Calculated properties

MgCrN<sub>2</sub> (space group P6<sub>3</sub>/mmc) / r2SCAN meta-GGA / density: 5.00 g/cm^3 / E<sub>compound</sub> − E<sub>competing</sub> phases: 54 meV/atom / E<sub>coh</sub>: 4.51 eV per atom
LiAlSeBr<sub>2</sub> (space group C222<sub>1</sub>) / HSE06 hybrid DFT / calculated VBM–CBM gap: 4.85 eV
EuPt<sub>3</sub>In<sub>2</sub> (space group P6/mmm) / DFT (PBE) / V/N: 21.1 Å3/atom
HgSiH<sub>4</sub> (space group P2<sub>1</sub>/m) / r2SCAN+D4 / V/N: 15.3 Å3/atom
AgAu3Se2 (space group R-3m) / HSE06 hybrid DFT / V/N: 58.5 Å3/atom
LaGeI (space group P-3m1) / DFT (PBE) / total magnetic moment per atom: 0.00 μB per atom
LaPtAl2 (space group Cmcm) / DFT (PBE) / V/N: 21.5 Å3/atom
RuP<sub>3</sub> (space group P-1) / r2SCAN meta-GGA / density: 5.26 g/cm^3 / E<sub>compound</sub> − E<sub>competing</sub> phases: 179 meV/atom / E<sub>coh</sub>: 4.54 eV per atom / DOS at E<sub>F</sub>: 0.18 per eV per atom
KAgC2 (space group P4/mmm) / r2SCAN+rVV10 / total magnetic moment per atom: 0.00 μB per atom
Na<sub>2</sub>TiTeO<sub>6</sub> (space group R3) / HSE06 hybrid DFT / calculated VBM–CBM gap: 4.49 eV
AlB<sub>2</sub>O<sub>4</sub>F (space group Cm) / r2SCAN meta-GGA / V/N: 8.5 Å3/atom
monoclinic ZrO2 (space group P21/c) / r2SCANh / calculated VBM–CBM gap: 5.05 eV [experimental value: band gap 5.5 eV]
Ag<sub>2</sub>Mo<sub>3</sub>O<sub>10</sub> (space group Fmm2) / r2SCAN meta-GGA / density: 5.87 g/cm^3 / E<sub>compound</sub> − E<sub>competing</sub> phases: 89 meV/atom / E<sub>coh</sub>: 5.04 eV per atom
SrW2O7 (space group I4/mmm) / r2SCAN meta-GGA / density: 7.48 g/cm^3 / E<sub>compound</sub> − E<sub>competing</sub> phases: 151 meV/atom / E<sub>coh</sub>: 6.27 eV per atom
TiFeCoGe (space group P4/nmm), spin-restricted / r2SCAN meta-GGA / shear modulus G: 97 GPa / Young's modulus: 255 GPa
AgAuBr3Cl (space group Cc) / HSE06 hybrid DFT / calculated minimum direct band gap: 1.69 eV